Computed values

Tl2AuCuO2 in C2/m by PBE+U+D4 (remark: doubtful: it relaxed to a cell whose proportions differ from the given one's by over 8%) => K$_{0}$ 22 GPa
bismuth tellurium chloride in P6$_{3}$mc, (0001) in-plane biaxial strain of -0.8% by PBE+D3(BJ) => a 4.208 Å, unit cell dimension c 12.57 Å, volumetric mass density 6.408 g/cc, average nearest-neighbor distance ⟨d$_{NN}$⟩ 2.986 Å, smallest first-neighbour distance of bismuth 2.973 Å, first-shell Bi bond distance (max.) 3.012 Å [expt.: unstrained BiTeCl (P63mc): a = 4.241 Å]
Ge5Si2C in P3m1, -1.5% uniaxial strain along [11-20] by LDA => strain energy 1.979 meV/atom, uniaxial stress (tension positive) -2.286 GPa
monoclinic AlGaO$_{3}$ in C2/m by GGA-PBEsol (remark: doubtful: it includes the strain energy of another functional's geometry) => formation enthalpy -2.5 eV/atom
ScCu$_{2}$InO$_{4}$ (scandium copper indium oxide) in P-3m1 by r²SCAN => K$_{0}$ 145 GPa
PbSi7 in I-42m by r²SCAN+rVV10 => second-order elastic constant C$_{44}$ 67.63 GPa, Voigt-Reuss-Hill Poisson ratio ν$_{VRH}$ 0.231, aggregate compressional wave velocity V$_{P}$ 6.462 km s⁻¹, v$_{t}$ (polycrystal) 3.824 km s⁻¹, Debye temperature from elastic constants 450.3 K
LaLuO3 in P63/mmc by MACE-MPA-0 (machine-learned potential) => second-order elastic constant C$_{44}$ 58.30 GPa, Voigt-Reuss-Hill Poisson ratio ν$_{VRH}$ 0.311, aggregate compressional wave velocity V$_{P}$ 5.151 km s⁻¹, v$_{t}$ (polycrystal) 2.695 km s⁻¹, Debye temperature from elastic constants 354.7 K
Al$_{3}$P$_{2}$As in P3m1 by GW (G₀W₀@PBE) => calculated E$_{g}$^dir 3.158 eV
ScYAl$_{2}$O$_{6}$ (scandium yttrium aluminum oxide) in P-3m1, at 10 GPa by GGA-PBE => average electron effective mass 0.44 m₀
ordered Sc$_{0.5}$In$_{0.5}$N in R-3m, under biaxial strain of +1% in the (0001) plane, other dimensions fixed by GGA-PBE => calculated band gap E$_{g}$ 1.1 eV
TlO$_{4}$Cl in F-43m by GGA-PBE => volume per atom 20 Å^3/atom [expt.: volume 18.36 Å³/atom (diffraction)]
cadmium diiodide, isolated sheet by GGA-PBE => min. optical phonon freq. at Γ (imag. as negative) 51.64 cm^-1
SrPbSn$_{2}$O$_{6}$ (strontium lead tin oxide) in P4/mmm by GGA-PBEsol (remark: without LO-TO splitting) => maximum zone-center phonon frequency (no LO-TO splitting) 736 cm^-1
AlBNAs in P-6m2 by r²SCAN+D3(BJ) => volume per atom 17 Å^3/atom
Si$_{2}$As$_{3}$PO$_{14}$ in P1, (001) in-plane biaxial strain of +2% by GGA-PBEsol => first-shell Si bond distance (max.) 1.838 Å, strain perpendicular to the (001) plane -1.300 %
NaTaN$_{2}$ (sodium tantalum nitride) in R-3m by HSE06@PBE => calculated band gap E$_{g}$ 2.3 eV
Sr2ScTaO6 in P4/mmm by HSE06 => calculated band gap E$_{g}$ 2.6 eV
CrV$_{3}$O$_{4}$F$_{4}$ in Ama2 by PBE+U => volume per atom 11 Å^3/atom
TiMoCo2Si2 in Pmn21 by MACE-MPA-0 (machine-learned potential) => formation enthalpy -0.7 eV/atom
ordered Hf$_{0.75}$Ti$_{0.25}$Se$_{2}$, isolated sheet, uniaxial ΔL/L$_{0}$ = +1% along the in-plane direction orthogonal to a shortest lattice vector by GGA-PBE => electron affinity 5.2 eV
ordered MgTe$_{0.25}$Se$_{0.75}$ in P-43m by GGA-PBE => harmonic average of the effective mass of holes over crystal directions 0.483 m₀
ordered In$_{0.5}$Al$_{0.5}$P$_{0.5}$As$_{0.5}$ in P3m1, (0001) in-plane biaxial strain of +0.5% by GGA-PBEsol (remark: doubtful) => mean electronic dielectric constant ε$_{∞}$ 10.22
TaNbAsP in Imm2, -3% biaxial strain in the (001) plane by LDA => density of electronic states g(E) within roughly 0.2 eV on either side of the Fermi level 0.148 states/eV per atom, strain energy 35.34 meV/atom, mean in-plane stress σ$_{∥}$ (positive = tensile) -11.78 GPa
ordered SrHf$_{0.5}$Ti$_{0.5}$O$_{3}$ in I4/m, uniaxial [110] strain of -1% by GGA-PBE (remark: doubtful) => harmonic average of the effective mass of holes over crystal directions 1.929 m₀
Ta4C3N in Pm-3m by GGA-PBE => min. optical phonon freq. at Γ (imag. as negative) 115.8 cm^-1
cadmium metaarsenate in P-31m, (0001) in-plane biaxial strain of +2% by GGA-PBEsol => volume per atom 11 Å^3/atom [expt.: unstrained CdAs2O6 (P-31m): volume 10.91 Å³/atom (293 K, diffraction)]
ordered Sr$_{0.5}$Ca$_{0.5}$TiO$_{3}$ in P4/mmm, lattice parameters set to SrCaZr$_{2}$O$_{6}$ values by GGA-PBE (remark: doubtful) => average electron effective mass 0.68 m₀
intermetallic VMnFe$_{4}$ in P6$_{3}$mc by GGA-PBE (remark: doubtful) => magnetization M 1.3 μB per atom
AlBN$_{2}$ in R3m, (0001) in-plane biaxial strain of -1% by WC => harmonic average of the effective mass of holes over crystal directions 0.693 m₀
SnBi$_{2}$Te$_{4}$ (tin bismuth telluride) in Cccm by HSE06 (remark: doubtful: the step to a band edge, which was taken from another method's bands, may not hold here) => calculated band gap E$_{g}$ 0.2 eV
TiGe (titanium germanide) in F-43m by HSE06 (remark: doubtful: the step to a band edge, which was taken from another method's bands, may not hold here) => calculated E$_{g}$^dir 0.654 eV
ordered Hg$_{0.5}$Cd$_{0.5}$Se$_{0.5}$Te$_{0.5}$ in P4/mmm by GGA-PBEsol => formation enthalpy -0.2 eV/atom